Simulation summary

Within SevenNet-0 (machine-learned potential), Sr4Si3O10 (I4/mmm) is found to have a volume per atom of 11.0 Å³/atom. Within CHGNet 0.3.0 (machine-learned potential), MnPb4 (No. 69) (remark: not the ground state) is found to have a volume per atom of 31.0 Å³/atom. Within PET-OMat-S (machine-learned potential), Bi6FePt (No. 12) is found to have a volume per atom of 29.1 Å³/atom. AlSb (No. 8) was studied in r2SCAN-L, where its volume per atom equals 25.6 Å³/atom. Experiment gives AlSb (F-43m) a volume of 28.86 Å³/atom (diffraction). Cd2Hg2S3Se3Zn2 (No. 1) (P1 atomic arrangement with 56% mixed pairs) was studied in Stillinger-Weber (force field), where its volume per atom equals 24.6 Å³/atom. Within PET-MAD-S 1.6 (machine-learned potential), Nb5Ni2 (No. 139) (4 GPa) is found to have a volume per atom of 15.6 Å³/atom. RuTi3Zn2 (No. 123) (uniaxially strained by +3% along [001]) was studied in r2SCAN, where its volume per atom equals 15.1 Å³/atom. Within rev-vdW-DF2, ZnS2C2Se6F6 (R-3) is found to have a volume per atom of 20.1 Å³/atom.